TiNbCo6 (P-6m2) / SevenNet-l3i5 (machine-learned potential) / shear modulus (VRH average): 53.88 GPa / polycrystalline Young's modulus (Hill): 149.0 GPa / elastic tensor component C11: 280.8 GPa / elastic tensor component C12: 184.0 GPa / elastic tensor component C13: 163.0 GPa / elastic tensor component C33: 331.1 GPa
AlIn2N3 (No. 156) / PET-OMAD-S (machine-learned potential) / shear modulus (VRH average): 61.59 GPa / polycrystalline Young's modulus (Hill): 162.3 GPa / elastic tensor component C11: 240.4 GPa / elastic tensor component C12: 101.8 GPa / elastic tensor component C13: 88.60 GPa / elastic tensor component C33: 300.6 GPa
rutile germanium dioxide (No. 136) / DFT-PBEsol / shear modulus (VRH average): 131.1 GPa / polycrystalline Young's modulus (Hill): 330.3 GPa / elastic tensor component C11: 289.5 GPa / elastic tensor component C12: 172.1 GPa / elastic tensor component C13: 167.5 GPa; vs experimental value: shear modulus 150.8 GPa (rutile structure, 298 K, isotropic average), Young's modulus 378 GPa (tetragonal, isotropic average), C11 337.2 GPa (rutile structure, 298 K), C12 188.2 GPa (rutile structure, 298 K), C13 187.4 GPa (single crystal, ultrasonics)
ordered AlP0.5As0.5 (No. 122) / PET-OMAD-S (machine-learned potential) / shear modulus (VRH average): 38.89 GPa / polycrystalline Young's modulus (Hill): 99.63 GPa / elastic tensor component C11: 109.8 GPa / elastic tensor component C12: 58.16 GPa / elastic tensor component C13: 58.94 GPa / elastic tensor component C33: 111.0 GPa
WTiC (No. 156) / PET-OMat-S (machine-learned potential) / shear modulus (VRH average): 108.8 GPa / polycrystalline Young's modulus (Hill): 280.8 GPa / elastic tensor component C11: 424.6 GPa / elastic tensor component C12: 115.9 GPa / elastic tensor component C13: 134.9 GPa / elastic tensor component C33: 389.4 GPa
Zn2MgO3 (No. 156), +1.5% uniaxial deformation along [0001] / DFT-PBEsol / shear modulus (VRH average): 41.46 GPa / polycrystalline Young's modulus (Hill): 112.7 GPa / elastic tensor component C11: 209.0 GPa / elastic tensor component C12: 104.4 GPa / elastic tensor component C13: 85.67 GPa
ZnHgCdTe3 (No. 156) / PET-OMAD-S (machine-learned potential) / shear modulus (VRH average): 15.18 GPa / polycrystalline Young's modulus (Hill): 40.72 GPa / elastic tensor component C11: 65.72 GPa / elastic tensor component C12: 32.41 GPa / elastic tensor component C13: 28.17 GPa / elastic tensor component C33: 76.81 GPa
VTaN2 (No. 187) / MACE-MPA-0 (machine-learned potential) / shear modulus (VRH average): 104.9 GPa / polycrystalline Young's modulus (Hill): 276.9 GPa / elastic tensor component C11: 456.4 GPa / elastic tensor component C12: 178.6 GPa / elastic tensor component C13: 125.6 GPa / elastic tensor component C33: 529.7 GPa